Calculated properties

LiScAuAl (space group F-43m, no. 216) (on the lattice of LiScAuGa) was studied in DFT-LDA, where its theoretical VBM–CBM gap equals 0.56 eV. Hf4PbGeAs6 (space group I-42m) was studied in HISS, where its theoretical VBM–CBM gap equals 0.00 eV. Rb2SrSe2O8 (space group R-3m, no. 166) was studied in hybrid DFT (HSE06), where its theoretical VBM–CBM gap equals 6.14 eV. Na2PdC2 (space group P-3m1, no. 164) (-2.4% uniaxial strain along [0001]) was studied in rMGGAC, where its theoretical VBM–CBM gap equals 0.89 eV. Experimentally, unstrained Na2PdC2 (P-3m1) has a smallest direct gap of 2.09 eV (powder, diffuse reflectance). Ge2N2O (space group Cmc21, no. 36) was studied in hybrid DFT (HSE06), where its theoretical VBM–CBM gap equals 4.48 eV. Pt9Cd2In (space group P-3m1, no. 164) was studied in hybrid DFT (HSE06), where its theoretical VBM–CBM gap equals 0.00 eV. Fe4ZrSi3 (space group P4/mmm) was studied in HISS (remark: doubtful), where its theoretical VBM–CBM gap equals 1.08 eV. Within hybrid DFT (HSE06), Ca2ScNbO6 (space group Fm-3m) is found to have a theoretical VBM–CBM gap of 4.34 eV.